Calculated properties

r2SCAN meta-GGA run on Sc3PdPt2In3(10-10) slab (#189), In-terminated, with Pt beneath finished: work function = 4.4 eV
r2SCAN meta-GGA run on V3Au2(103) slab (#139), terminated by half a plane of V, with V and Au beneath finished: work function = 4.0 eV
r2SCAN meta-GGA run on Mg2Ni3Rh (R-3m), (01-12) surface, ending in Mg over NiRh finished: work function = 3.8 eV
r2SCAN meta-GGA run on fluorite-type CoSi2 (Fm-3m), (100) surface, ending in Co over 2 Si finished: work function = 3.9 eV; vs experiment: CoSi2 (Fm-3m): work function = 4.4 eV
r2SCAN meta-GGA run on DyPtSb(100) slab (#216), Pt-terminated, with DySb beneath finished: work function = 3.8 eV
r2SCAN meta-GGA run on ScAgAu3(001) slab (#8), terminated by half a plane of Au, with Ag beneath finished: work function = 4.4 eV
r2SCAN meta-GGA run on MgPd4Au3(101) slab (#139), terminated by half a plane of Au, with Pd, Au, Pd and Au beneath finished: work function = 5.1 eV
r2SCAN meta-GGA run on AgCr2S4(111) slab (#227), terminated by half a plane of S, with S beneath finished: work function = 6.0 eV
r2SCAN meta-GGA run on HfAu2 (I4/mmm), (101) surface, ending in Au over Hf finished: work function = 4.9 eV
r2SCAN meta-GGA run on D022 VPt3(001) slab (#139), terminated by half a plane of Pt, with VPt beneath finished: work function = 4.9 eV
r2SCAN meta-GGA run on Y5Mg13Cu5 (Cmcm), (010) surface, ending in 2 Mg over 2 Mg and 2 Mg finished: work function = 3.4 eV
r2SCAN meta-GGA run on RhPtIn4 (P4/mmm), (001) surface, ending in 2 In over Rh finished: work function = 3.8 eV
r2SCAN meta-GGA run on Ba5Mg2 (Ibam), (010) surface, ending in Ba over Ba and Mg finished: work function = 2.5 eV
r2SCAN meta-GGA run on InP3(0001) slab (#166), In-terminated, with 3 P beneath finished: work function = 5.3 eV
r2SCAN meta-GGA run on Ag3FeF8(110) slab (#1), Ag-terminated, with F beneath finished: work function = 6.9 eV
r2SCAN meta-GGA run on CaPt5(10-10) slab (#191), Pt-terminated, with 2 Pt beneath finished: work function = 5.8 eV
r2SCAN meta-GGA run on Ti6C5(131) slab (#12), Ti6C5-terminated, with Ti6C5 beneath finished: work function = 4.0 eV
r2SCAN meta-GGA run on CeRuB2(100) slab (#62), Ru-terminated, with 2 B beneath finished: work function = 3.8 eV
r2SCAN meta-GGA run on Cr(111) slab (#223), Cr-terminated, with 3 Cr beneath finished: work function = 4.1 eV; vs experiment: Cr (Im-3m): work function = 4.5 eV
r2SCAN meta-GGA run on Zr5C4(10-11) slab (#166), Zr-terminated, with C, Zr, C, Zr, Zr, C and C beneath finished: work function = 3.4 eV
r2SCAN meta-GGA run on BaSr2Ga4(011) slab (#71), Sr-terminated, with Ga beneath finished: work function = 2.8 eV
r2SCAN meta-GGA run on pyrite-type PdSb2(110) slab, PdSb-terminated, with Sb beneath finished: work function = 4.5 eV
r2SCAN meta-GGA run on Hf4C3O (Cmmm), (201) surface, ending in Hf4C3O over Hf4C3O finished: work function = 2.8 eV
r2SCAN meta-GGA run on SrRuO3 (Cm), (110) surface, ending in Sr over O and 2 O finished: work function = 3.7 eV; vs experiment: SrRuO3 (Pnma): work function = 5.3 eV